TiV2 in Fd-3m
functional: r²SCAN
unit-cell parameter a: 7.093 Å
density: 5.574 g/cm³
average nearest-neighbor distance ⟨d$_{NN}$⟩: 2.652 Å
d$_{min}$(Ti–first shell): 2.941 Å
longest Ti bond length in the first coordination shell: 3.071 Å

NbO2 in C2/m
functional: GGA-PBE
mean radius of the first coordination shell around the niobium site: 2.057 Å

wurtzite AlAs, +1.5% biaxial strain in the (0001) plane
functional: rev-vdW-DF2
volume: 24 Å3/atom
expt.: unstrained AlAs (F-43m): volume 22.67 Å³/atom (diffraction)

rhombohedral Ga$_5$Al$_3$P$_4$As$_4$ in No. 160, -1% biaxial strain in the (10-10) plane
functional: GGA-PBEsol
unit-cell parameter a: 3.941 Å
unit-cell parameter c: 76.26 Å
density: 4.179 g/cm³
average nearest-neighbor distance ⟨d$_{NN}$⟩: 2.380 Å
d$_{min}$(As–first shell): 2.411 Å
longest As bond length in the first coordination shell: 2.438 Å

orthorhombic HfCoPtSi$_2$ in No. 67
functional: PET-OMat-S (machine-learned potential)
modulus of rigidity (Hill average): 79.14 GPa
E$_{VRH}$: 207.5 GPa
polycrystalline Poisson's ratio ν (Hill average): 0.311
longitudinal wave speed c$_L$ in a polycrystal: 5.102 km/s
S-wave velocity of the polycrystalline material: 2.671 km/s
elastic-constant Debye temperature T$_D$: 363.7 K

wurtzite AlSb, +1% biaxial strain in the (11-20) plane
functional: HSE06@PBE
calculated energy gap: 1.5 eV
expt.: unstrained AlSb (phase not stated): band gap 1.6 eV (indirect, conduction minimum at X)

tetragonal Mn$_3$Ru$_3$Sn$_2$ in No. 99
functional: r²SCAN
calculated energy gap: 0.0 eV

FeB-type TiSi in No. 62, +3.6% biaxial strain in the (001) plane
functional: r²SCAN
volume: 16 Å3/atom

ZnSiO3 in R32, +1.2% uniaxial strain along [0001]
functional: HSE06@PBE
calculated E$_g$ (direct): 5.272 eV

monoclinic HfZrSnGeO$_8$ in No. 6, -1.5% uniaxial strain along [001]
functional: GGA-PBEsol
longest Hf bond length in the first coordination shell: 2.093 Å
average lateral strain: 0.563 %

orthorhombic CsKFe$_4$As$_4$ in No. 65, -0.75% uniaxial strain along [100]
functional: GGA-PBEsol
magnetic moment per atom: 0.3 μ_B/atom

B2 CoFe, +2.4% uniaxial strain along [001]
functional: MS2
magnetic moment per atom: 2.4 μ_B/atom
expt.: unstrained CoFe (Pm-3m): saturation moment per atom 2.5 μB (0 K)

monoclinic Ga$_3$PAsSb in No. 8
functional: GGA-PBEsol
ΔH$_f$: -0.2 eV atom⁻¹

monoclinic YInGa$_2$N$_4$ in No. 8
functional: vdW-DF2
average electron effective mass: 0.10 m_0

TaS$_2$, two-dimensional structure
functional: DFT-LDA
density of states N(E) averaged over approximately E$_F$ ± 0.2 eV: 0.525 states/eV per atom

monoclinic Ge$_3$Si$_5$C$_4$ in No. 6, +1.6% biaxial strain in the (100) plane
functional: GGA-PBE
volume: 14 Å3/atom

B20 MnSi, +1% uniaxial strain along [110]
functional: PET-OMat-S (machine-learned potential)
volume: 12 Å3/atom
expt.: unstrained MnSi (P213): volume 11.82 Å³/atom (diffraction)

tetragonal MnCoNiF$_6$ in No. 102
functional: r²SCAN
magnetic moment per atom: 0.0 μ_B/atom

monoclinic HfTiO$_4$ in No. 12, +1% biaxial strain in the (010) plane
functional: PET-OMat-S (machine-learned potential)
volume: 13 Å3/atom

trigonal CrFeSTe in No. 156
functional: GGA-PBEsol
density: 6.868 g/cm³
average nearest-neighbor distance ⟨d$_{NN}$⟩: 2.459 Å
unit-cell parameter a: 3.501 Å
unit-cell parameter c: 6.092 Å
avg. NN distance at the Fe site (7 neighbors): 2.535 Å

spinel Co$_3$S$_4$, -1% biaxial strain in the (001) plane
functional: GGA-PBE
density: 5.110 g/cm³
average nearest-neighbor distance ⟨d$_{NN}$⟩: 2.156 Å
d$_{min}$(S–first shell): 2.119 Å
longest S bond length in the first coordination shell: 2.257 Å
strain component in the direction normal to (001): 0.978 %
expt.: unstrained Co3S4 (linnaeite, spinel type, Fd-3m): density 4.8772 g/cm³ (298 K, X-ray diffraction)

hexagonal WSeTe in No. 187
functional: vdW-DF2
volume: 27 Å3/atom

tetragonal Ca$_3$BN$_3$ in No. 123, +0.75% uniaxial strain along [100]
functional: HSE06@PBE
calculated energy gap: 1.6 eV

WCrO6, sheet
functional: PBE+U
remark: doubtful
E$_{vac}$ − E$_{VBM}$: 9.0 eV

hexagonal NiSe in No. 194, -1% biaxial strain in the (0001) plane
functional: PET-OMat-S (machine-learned potential)
volume: 15 Å3/atom
expt.: unstrained NiSe (P63/mmc): volume 15.55 Å³/atom (diffraction)

trigonal CrSeTe in No. 156
functional: rev-vdW-DF2
volume: 23 Å3/atom

monoclinic CdMnTe$_2$ in No. 8, +3.6% uniaxial strain along [010]
functional: GGA-PBEsol
unit-cell parameter a: 7.559 Å
unit-cell edge length b: 4.680 Å
unit-cell parameter c: 7.592 Å
density: 5.490 g/cm³
average nearest-neighbor distance ⟨d$_{NN}$⟩: 2.708 Å
d$_{min}$(Mn–first shell): 2.677 Å

rhombohedral ScIn$_3$O$_6$ in No. 146
functional: mBJ
remark: doubtful
reciprocal of the direction-averaged inverse hole effective mass: 2.453 m_0

monoclinic CuCrOS in No. 6, +2.4% shear strain between [010] and [100]
functional: GGA-PBE
maximum site-projected spin moment: 2.999 Bohr magnetons

orthorhombic Hf$_3$ZrN$_2$ in No. 38, -3% biaxial strain in the (001) plane, other dimensions held
functional: PET-OMAD-S (machine-learned potential)
energy relative to the unstrained structure: 42.20 meV atom⁻¹
average in-plane stress (tensile positive): -15.67 GPa

EuO in Fm-3m, +0.5% uniaxial strain along [111]
functional: LAK
average Fermi velocity: 1.361 10⁵ m/s
maximum site-projected spin moment: 6.475 Bohr magnetons
energy relative to the unstrained structure: 0.110 meV atom⁻¹
σ (uniaxial, tension positive): 0.653 GPa
expt.: unstrained EuO (rock salt, Fm-3m): ordered moment 6.9 μB (for Eu)

cubic PbTiS$_3$ in No. 221, at 3 GPa
functional: revPBE
density of states N(E) averaged over approximately E$_F$ ± 0.2 eV: 0.321 states/eV per atom